compound & symmetry & case & experiment & theory & remark & ionization potential [eV] \\
\hline
PbC₂O₄·2H₂O (010) surface & Pnma, no. 62 & outermost layer 2 O, subsurface CH₂, from the bulk band edges & - & r2SCAN+rVV10 & - & 7.0 \\
MgSe (magnesium selenide) & R3m, no. 160 & (011̄2) surface plane, outermost layer a half layer of Mg, subsurface Se and Se, from the bulk band edges & - & HSE06 & - & 7.0 \\
BaTi4(PO4)6 & R-3 & (0001) surface, ending in Ti over 3 O, from the bulk band edges & - & HSE06 & - & 5.8 \\
half-Heusler VRuSb (110) surface & - & outermost layer VRuSb, subsurface VRuSb, from the bulk band edges & - & r2SCAN & - & 4.5 \\
ZnAl2Se4 & I-4 & (110) surface, ending in half a plane of AlSe2 over ZnAlSe2, from the bulk band edges & - & HSE06 & - & 7.3 \\
spinel Sn3N4 & Fd-3m & (100) surface, ending in half a plane of Sn over 2 N, from the bulk band edges & Sn3N4 (Fd-3m): ionisation energy 5.9 eV (film) & HSE06 & - & 6.2 \\
K3Ho(PO4)2 & P21/m & (001) surface, ending in O over K, from the bulk band edges & - & HSE06 & 4f levels left out & 5.5 \\
Cu2TiS3 & C2/m & (100) surface, ending in Cu over S, from the bulk band edges & - & r2SCAN & - & 4.8 \\